{"formula": "YLuV2O8 (yttrium lutetium vanadium oxide)", "sg": "No. 119", "xc": "DFT (PBE)", "CBM effective mass [m₀]": 1.19}
{"formula": "ordered K2Hf0.5Zr0.5F6", "sg": "No. 5", "xc": "DFT (PBE)", "remark": "doubtful", "CBM effective mass [m₀]": 7.09}
{"formula": "4H-GaSe", "case": "2D slab, layer number N = 1", "xc": "DFT-LDA", "CBM effective mass [m₀]": 0.15}
{"formula": "β-quartz SiO2", "xc": "TASK", "CBM effective mass [m₀]": 0.54, "observed": "SiO2 (amorphous): electron mass = 0.5 m_e (film, tunnelling effective mass, thermally grown thin oxide, Fowler-Nordheim tunnelling)"}
{"formula": "ordered Cs1.5Rb1.5OBr", "sg": "No. 69", "xc": "DFT (PBE)", "remark": "doubtful: the gap is so narrow that the bands may be inverted", "CBM effective mass [m₀]": 0.32}
{"formula": "Ge2SnN4", "sg": "No. 11", "xc": "DFT (PBE)", "CBM effective mass [m₀]": 0.17}
{"formula": "ordered Hf0.5Zr0.5S2", "sg": "No. 10", "xc": "PBE+D3(BJ)", "remark": "doubtful", "CBM effective mass [m₀]": 0.55}
{"formula": "ordered W0.5Mo0.5O3", "sg": "No. 31", "xc": "rev-vdW-DF2", "CBM effective mass [m₀]": 0.76}
{"formula": "ScInTa2O8 (scandium indium tantalum oxide)", "sg": "No. 3", "xc": "DFT (PBE)", "CBM effective mass [m₀]": 1.35}
{"formula": "3R-MoSe2", "case": "2D slab, 2L", "xc": "DFT-LDA", "remark": "doubtful", "CBM effective mass [m₀]": 0.57}
{"formula": "ordered In0.2Ga0.8P", "sg": "No. 160", "xc": "DFT (PBEsol)", "CBM effective mass [m₀]": 0.13}
{"formula": "YIn3Al4O12 (yttrium indium aluminum oxide)", "sg": "No. 146", "xc": "DFT (PBEsol)", "CBM effective mass [m₀]": 0.31}
{"formula": "ordered GaTe0.5Se0.5", "sg": "No. 164", "case": "2D slab, layer number N = 1", "xc": "PBE+D3(BJ)", "CBM effective mass [m₀]": 0.16}
{"formula": "ScIn2AlN4", "sg": "Pmmm", "xc": "r2SCAN meta-GGA", "CBM effective mass [m₀]": 0.16}
{"formula": "ordered Ga0.5Al0.5Sb0.75As0.25", "sg": "No. 42", "xc": "DFT (PBE)", "remark": "doubtful: the gap is so narrow that the bands may be inverted", "CBM effective mass [m₀]": 0.11}
{"formula": "Na6AgAuO2 (sodium silver gold oxide)", "sg": "No. 225", "xc": "DFT (PBE)", "CBM effective mass [m₀]": 0.21}
{"formula": "ScAlO3", "sg": "R-3", "xc": "DFT-LDA", "CBM effective mass [m₀]": 2.49}
{"formula": "antiferrodistortive SrTiO3", "xc": "DFT (PBE)", "CBM effective mass [m₀]": 0.58, "observed": "electron mass = 1.5 m_e (single crystal, quantum oscillations)"}
{"formula": "ordered In0.75Al0.125Ga0.125N", "sg": "No. 8", "xc": "DFT (PBE)", "CBM effective mass [m₀]": 0.13}
{"formula": "ordered Sb2Se0.25S2.75", "sg": "No. 6", "xc": "PBE+D3(BJ)", "CBM effective mass [m₀]": 0.48}
{"formula": "W2MoS3Se3", "sg": "Cm", "xc": "optB88-vdW", "remark": "doubtful", "CBM effective mass [m₀]": 0.56}
{"formula": "ordered Hf0.5Zr0.5SnSe4", "sg": "No. 5", "xc": "DFT (PBEsol)", "CBM effective mass [m₀]": 0.63}
{"formula": "ScGeBiTe4", "sg": "No. 160", "xc": "DFT-LDA", "CBM effective mass [m₀]": 0.43}
{"formula": "ordered Si0.25Ge0.75O2", "sg": "No. 143", "xc": "r2SCAN+rVV10", "CBM effective mass [m₀]": 0.51}